Simulation summary

alpha-Li3N (biaxial ε∥ = +0.5%, (0001) plane) was studied in SevenNet-l3i5+D3(BJ) (machine-learned potential), where its atomic volume equals 11 Å^3/atom. When unstrained Li3N (P6/mmm) is measured, the volume is 11.36 Å³/atom (diffraction).
Ge5Si7 [P3m1] was studied in GFN1-xTB (tight binding), where its atomic volume equals 23 Å^3/atom.
TiGeO4 [Cmmm] (at 7.5 GPa) was studied in DFT (PBE), where its atomic volume equals 10 Å^3/atom.
RuHfSr2O6 [P4/mmm] was studied in DFT (PBE), where its atomic volume equals 13 Å^3/atom.
Within DFT (PBEsol), CdZn2S3 [P3m1] (-0.8% biaxial strain in the (0001) plane) is found to have an atomic volume of 21 Å^3/atom.
Within r2SCAN meta-GGA, Mo2WAl [P2/m] (biaxial ε∥ = +0.8%, (100) plane) is found to have an atomic volume of 16 Å^3/atom.
ScIn2AlO6 [Cm] (-0.5% uniaxial strain along [100]) was studied in DFT (PBE), where its atomic volume equals 13 Å^3/atom.
Within RPBE, Ru2BaP2 [I4/mmm] is found to have an atomic volume of 21 Å^3/atom.
Within Vashishta (force field), SiO2 [C2221] (-4.5% biaxial strain in the (100) plane) is found to have an atomic volume of 13 Å^3/atom. Experiment gives unstrained SiO2 (C2221) a volume of 15.08 Å³/atom (diffraction).
Within DFT (PBEsol), AlInAu [F-43m] is found to have an atomic volume of 21 Å^3/atom.
Within DFT (PBE), K4ZnP2 [R-3m] is found to have an atomic volume of 34 Å^3/atom. As measured, it has a volume of 34.53 Å³/atom (diffraction).
cubic perovskite CaSnO3 [Pm-3m] was studied in PET-MAD-S 1.6 (machine-learned potential), where its atomic volume equals 13 Å^3/atom. Experiment gives it a volume of 12.28 Å³/atom (diffraction).